1. AgCuCl2 (P3m1), +2.4% biaxial strain in the (0001) plane: DFT-r2SCAN electron effective mass 0.28 m_e
2. cubic perovskite TiBaO3: DFT-r2SCAN (remark: doubtful: it includes the strain energy of another functional's geometry) formation energy -3.4 eV/atom [measured: TiBaO3 (P4mm): formation enthalpy -394.8 kcal/mol]
3. AlGaNAs (P3m1, trigonal), uniaxial strain ∥ [1-100]: +1.5%: rev-vdW-DF2 density of states within about 0.2 eV of the Fermi level 0.140 states/eV per atom, uniaxial stress, positive in tension 1.256 GPa
4. NaInBr4 (R-3m): PBE0@PBE calculated band gap 2.2 eV
5. SnNiHf half-Heusler, uniaxial strain ∥ [111]: -4.5%: DFT-PBE volume 19 Å³/atom [measured: unstrained SnNiHf (F-43m): volume 18.77 Å³/atom (diffraction)]
6. MoNb2ZrN4 (P2/m, monoclinic): DFT-PBE density of states within about 0.2 eV of the Fermi level 0.289 states/eV per atom
7. TaLi7O6 (R3, rhombohedral): DFT (LDA) lattice constant a 5.435 Å, lattice constant c 14.39 Å, density 4.404 g/cm³, mean distance to the nearest neighbour 1.884 Å, shortest distance from Li to its first shell of neighbours 1.825 Å, longest distance from Li to its first shell of neighbours 2.047 Å
8. SnTiPb2O6 (P4/mmm, tetragonal): DFT-PBE formation energy -1.8 eV/atom